Calculated properties

Q: What does r2SCAN+SOC give for HfV2 in I4/mmm?
A: The cell volume per atom is 16.2 Å³ per atom.
Measurements on HfV2 (Fd-3m) find a volume of 16.87 Å³/atom (diffraction).

Task: estimate the DFT-LDA result for MgLu2HfO6 in R3.
Answer: electron band mass 0.44 m_0

Q: What does DFT (PBEsol) give for Mg6NPSb2 in Fm-3m, cubic?
A: The electron band mass is 0.17 m_0.

Task: estimate the r2SCAN meta-GGA result for AlMoGe in P3212, trigonal (in the unit cell of MoSiGe) (remark: without LO-TO splitting).
Answer: ω_max(Γ) 383 cm⁻¹

Q: What does DFT (PBEsol) give for MoPt2Au in P4/mmm (on the lattice of MoPt2Cu) (remark: without LO-TO splitting)?
A: The ω_max(Γ) is 280 cm⁻¹.

Task: estimate the DFT (PBEsol) result for SnAg7 in Fm-3m, cubic (+1.5% biaxial (111) strain at constant perpendicular cell length).
Answer: lowest zone-center optical phonon frequency (negative if imaginary) 60.99 cm⁻¹

Task: estimate the HSE06 hybrid DFT result for Sn2Pb2MgSe5 in R3m, rhombohedral.
Answer: calculated Eg (direct) 0.379 eV

Task: estimate the r2SCAN meta-GGA result for Li2Cs2SSe in P4mm, tetragonal.
Answer: cell volume per atom 27.6 Å³ per atom

Q: What does DFT (PBEsol) give for HgMgS2 in Pmc21, orthorhombic?
A: The cell volume per atom is 23.8 Å³ per atom.

Task: estimate the HSE06 hybrid DFT result for W2BaS6 in C2/m, monoclinic.
Answer: density 5.118 g/cm^3, average nearest-neighbor distance ⟨dNN⟩ 2.411 Å, lattice parameter along the a axis 5.943 Å, cell length b 10.67 Å, c 7.242 Å and β (conventional cell) 99.84 deg

Task: estimate the DFT (PBEsol) result for Mg3ZnSeTeS2 in Pmm2, orthorhombic.
Answer: G_Hill 17.64 GPa, Young's modulus E in the Hill approximation 47.54 GPa, highest zone-center phonon frequency of the computed cell 326.8 cm⁻¹, enthalpy of mixing ΔH_mix from the Pmm2 end members ZnMg3SeTe3 and ZnMg3SeS3 35.23 meV per atom, Poisson's ratio (Voigt–Reuss–Hill average) 0.347 and polycrystalline longitudinal sound velocity 4.694 km/s

Task: estimate the r2SCAN meta-GGA result for InRh3 in I4/mmm, tetragonal (in the unit cell of Pd3In).
Answer: average nearest-neighbor distance ⟨dNN⟩ 2.790 Å and ⟨dNN⟩ (Rh site, 12-fold coordination) 2.832 Å